Simulation summary

bcc iron (Im-3m) by DFT-r2SCAN (remark: metallic, and in good metals electrons carry most of the heat) => PBEsol Wiedemann-Franz electronic thermal conductivity κel at 300 K 120 W/m-K, K/μ 2.66, longitudinal wave velocity 5.81 km s⁻¹, transverse sound velocity 2.91 km s⁻¹, average speed of sound 3.26 km s⁻¹, ΘD 427 K, theoretical minimum κL 1.2 W/m-K; vs measured: longitudinal speed of sound 5950 m/s (polycrystal, electrolytic), transverse speed of sound 3240 m/s (293 K), mean speed of sound 3.47 km/s (polycrystal, 300 K, nuclear resonant inelastic X-ray scattering), Debye temperature 453 K (calorimetric, fitted to heat capacity curve)
Mg2RhIr5B2 (P4/mbm) by DFT-r2SCAN => average Bader volume of Mg 5.2 Å³, average Bader volume of Rh 14.2 Å³, average Bader volume of Ir 19.0 Å³, average Bader volume of B 6.1 Å³
Nb2Ni7 (C2/m) by DFT-r2SCAN => NN Ni–Ni separation 2.27 Å, shortest Nb–Ni distance 2.63 Å
SrCaMn2O6 (Pmc21) by r2SCAN+U => E_above_hull 40 meV per atom, density 5.19 g/cm³